formula  symmetry  case  method  remark  incompressibility [GPa]  expt.
Fe2P  P-62m  -  r2SCAN  -  226  bulk modulus = 165 GPa (powder)
CuCs2Cl4  Pnma  -  optB86b-vdW  -  16  bulk modulus = 15 GPa
CsCl-type AgLa  -  -  SCAN  -  59  bulk modulus = 48.9 GPa (270 K, from measured elastic constants)
xenotime-type LuPO4  -  -  optB88-vdW  -  156  bulk modulus = 184 GPa (powder, high-pressure X-ray diffraction)
orthorhombic perovskite AlScO3  -  using the r²SCAN-relaxed structure  AFQMC, under hydrostatic pressure  in a supercell of 20 atoms, carried to the infinite crystal by the RPA  228  bulk modulus = 232 GPa (orthorhombic perovskite, 298 K)
zinc-blende BP  F-43m  -  revTPSS  -  165  bulk modulus = 174 GPa (diamond-like)
CuSe3Br  Pmna  -  r2SCANh  -  21  -
TiBi12O20  I23  -  optB88-vdW  -  59  -